Calculations on ordered InP$_{0.5}$As$_{0.25}$Sb$_{0.25}$ (R3m) with PBEsol yield a mean atomic volume of 28.3 A^3/atom.

With SCAN, we obtain for Sc$_{2}$GaN$_{3}$ (Immm) (on the lattice of Sc2InN3) a calculated direct band gap of 1.840 eV.

Calculations on LaFeO$_{3}$ (Pm-3m) with PBEsol yield a N(E) within ~0.2 eV of E$_{F}$ of 0.460 states/eV per atom, a near-E$_{F}$ spin polarization of -60.96 % and a maximum spin magnetic moment on a single atom of 2.311 μ_B. Experiment gives LaFeO3 (orthorhombic perovskite, Pnma) an ordered moment of 4.6 μB (for Fe).

With PBE+D3(BJ), we obtain for HfVS4 (P-6m2) a magnetic moment per atom of 0.13 μ_B/atom.

With HSE06@PBE, we obtain for Se (P3$_{1}$21) (-1.6% biaxial strain in the (0001) plane) a calculated direct band gap of 0.886 eV. Experimentally, unstrained Se (P3221) has a smallest direct gap of 1.95 eV (at an unstated temperature).

Calculations on VMoSe$_{3}$Te (P3m1) (on the lattice of WMoSe3Te) with rev-vdW-DF2 yield an average nearest-neighbor distance of 2.548 Å and an average distance from the V site to its 6 nearest neighbors of 2.581 Å.

With PBEsol, we obtain for ordered Zn$_{2}$Ge$_{0.5}$Si$_{0.5}$O$_{4}$ (I-4) (+1.2% shear strain between [001] and [100]) an average nearest-neighbor distance of 1.778 Å, a shortest Zn–neighbor distance in the first coordination shell of 1.952 Å and a maximum first-shell bond length around zinc of 1.976 Å.

With PBEsol, we obtain for Zn4SSeTe2 (Pm) a harmonic mean of the directional hole effective masses of 0.214 m_e.